First-principles data

Formula & Space group & Case & lab value & Functional & Remark & Result \\
\hline
Pd₆InSb & P6̄m2 & - & - & DFT-HSE06 & - & calculated energy band gap 0.00 eV \\
ZrAuAl₂ & P4/mmm & Pt substitutional on Au, 1/8 substitution & - & optB86b-vdW & doubtful: it includes the strain energy of another functional's geometry & substitution energy -0.84 eV \\
Mg₂HfTiN₄ & P2/m & - & - & DFT-r2SCAN & - & a 5.354 angstrom; unit-cell parameter b 3.097 angstrom; lattice constant c 5.354 angstrom \\
PdAgZn₂ & Fm3̄m & - & - & r2SCAN+D3(BJ) & - & E_form -0.31 eV per atom \\
Pt₃Sn & P6₃/mmc & - & Pt3Sn (Pm-3m): volume 16.00 Å³/atom (diffraction) & DFT-PBEsol & - & average volume per atom 16.1 Å³/atom \\
Co₅PtAl₂ & Amm2 & - & - & N12 & - & near-Fermi-level density of states (DOS, window half-width ≈ 0.4 eV) 1.280 states/eV per atom; spin polarisation in the vicinity of the Fermi level -60.14 %; maximum spin magnetic moment on a single atom 1.306 Bohr magnetons \\
RbTlClBr & P4/mmm & neutral native Rb interstitial, simulation box of 32 atoms & - & vdW-DF & - & total magnetic moment per cell 0.998 Bohr magnetons; maximum spin magnetic moment on a single atom 0.228 Bohr magnetons \\
NiAlGe & F4̄3m & (110)-oriented surface, d_slab = 9.9 Å & - & DFT-r2SCAN & - & specific surface energy 1.50 J m-2 \\
TaCoNi2 & I-4m2 & (100) surface, 3.6 Å film & - & DFT-r2SCAN & - & average nearest-neighbor distance 2.367 angstrom; vertical distance between the film's topmost and bottommost nuclei 2.284 angstrom; shortest interatomic contact 2.355 angstrom \\
Ca₂NBr & R3̄m & (112̄0)-oriented surface, d_slab = 3.7 Å & - & DFT (LDA) & - & calculated lowest direct band-gap energy E_dir 1.124 eV \\
In₅Ga₃As₈ & R3 & Al substitutional on Ga, 1/6 substitution & - & r2SCAN0 & doubtful: the k-mesh, or the interpolation on it, may be too coarse & calculated widest gap in the density of states around EF 0.918 eV; calculated electronic gap between occupied and empty levels 0.918 eV \\
NaLiTiCrSe₄ & P2/m & - & - & SevenNet-0 (machine-learned potential) & - & average volume per atom 20.1 Å³/atom \\
Ba2TaS2Se2 & I4/mmm & - & - & PET-MAD-S 1.6 (machine-learned potential) & - & elastic stiffness c44 20.29 GPa; νH 0.278; vL (polycrystal) 4.085 km s⁻¹; isotropic aggregate VS 2.266 km s⁻¹; Debye temperature ΘD from the average sound velocity 249.8 K \\
Ca₃LaTi₄O₁₂ & Pm & N substitutional on O (site 4 of 8), 1/24 substitution & - & DFT-r2SCAN & - & a 5.423 angstrom; unit-cell parameter b 7.731 angstrom; lattice constant c 5.471 angstrom; doped-site bond distance d_avg, averaged over the 2 nearest neighbours 1.933 angstrom; lattice volume change on a per-atom basis 0.027 % \\
InAl₃N₂P₂ & P3m1 & - & - & DFT-PBEsol & - & B0 106 GPa \\
Cu₃AgTiTe₄ & I222 & - & - & DFT-HSE06 & - & median optical transition energy 3.854 eV; energy relative to the composition-weighted average of Cu₄TiTe₄ and Ag₄TiTe₄ in their I4̄2m forms 8.675 meV per atom \\
Mg₆S₅Se & C222 & - & - & DFT-HSE06 & - & conduction-band effective mass 0.26 m0 \\
RuPtZnAl & F4̄3m & neutral antisite Zn on the Ru sublattice, 32-atom supercell, elemental reference states & - & rev-vdW-DF2 & doubtful: it includes the strain energy of another functional's geometry & ΔEf 0.36 eV \\
tetragonal NiCr₂O₄ & - & Al substitutional on Ni, 1/4 substitution & - & DFT-r2SCAN & doubtful: it includes the strain energy of another functional's geometry & substitution energy -6.38 eV \\
GeS₂ & P4₂/nmc & - & a = 3.469, c = 10.975 Å (powder, Rietveld refinement) & r2SCAN+D3(BJ) & - & a 3.474 angstrom; lattice constant c 10.97 angstrom \\
HfAgZn & P-62m & (10-10) surface, 6.7 Å film & - & DFT-r2SCAN & - & specific surface energy 1.70 J m-2 \\
Cu₂C₃S₃ & P1̄ & Pt substitutional on S (site 2 of 3), 1/12 substitution & - & DFT-r2SCAN & - & substitution energy 2.19 eV \\
CdZn₃Sn₂O₈ & R3̄m & neutral antisite Zn on the Sn sublattice, 28-atom supercell, elemental reference states & - & vdW-DF-cx & doubtful: it includes the strain energy of another functional's geometry & ΔEf 2.95 eV \\
Hf6AlAs2 & P-62m & - & - & rev-vdW-DF2 & - & near-Fermi-level density of states (DOS, window half-width ≈ 0.2 eV) 0.282 states/eV per atom \\
thortveitite-type Sc2Ge2O7 & C2/m & - & - & DFT-HSE06 & - & calculated widest gap in the density of states around EF 6.334 eV; calculated electronic gap between occupied and empty levels 6.334 eV \\
FeNi3B2 & Fmm2 & - & - & DFT-PBEsol & - & theoretical density 8.171 g cm⁻³; average nearest-neighbor distance 2.111 angstrom; a 4.175 angstrom; unit-cell parameter b 7.050 angstrom; lattice constant c 7.002 angstrom; avg. distance from Fe to its 15 NNs 2.451 angstrom \\
HfPo & P6₃/mmc & (101̄0)-oriented surface, d_slab = 6.4 Å & - & PET-MAD-S 1.6 (machine-learned potential) & - & specific surface energy 0.04 J m-2 \\
Ta₄GaGeC₂ & P6̄m2 & vanadium substitutional on Ta (site 2 of 2), 1/16 substitution & - & DFT-r2SCAN & - & a 3.169 angstrom; lattice constant c 12.90 angstrom; doped-site bond distance d_avg, averaged over the 3 nearest neighbours 2.089 angstrom; lattice volume change on a per-atom basis -0.921 % \\
Hf₄AuS₈ & I4̄m2 & - & - & DFT-r2SCAN & - & near-Fermi-level density of states (DOS, window half-width ≈ 0.4 eV) 0.303 states/eV per atom \\
Cu₂GeS₃ & Cmc2₁ & (100)-oriented surface, d_slab = 11.0 Å & - & DFT-PBEsol & - & specific surface energy 0.30 J m-2 \\
B6C & R-3m & As substituting for C, 1 in 8 & - & r2SCAN+D3(BJ)-ATM & - & near-Fermi-level density of states (DOS, window half-width ≈ 0.4 eV) 0.145 states/eV per atom \\
Hf₄ZnAlN₂ & P6̄m2 & - & - & DFT-r2SCAN & - & near-Fermi-level density of states (DOS, window half-width ≈ 0.4 eV) 0.294 states/eV per atom \\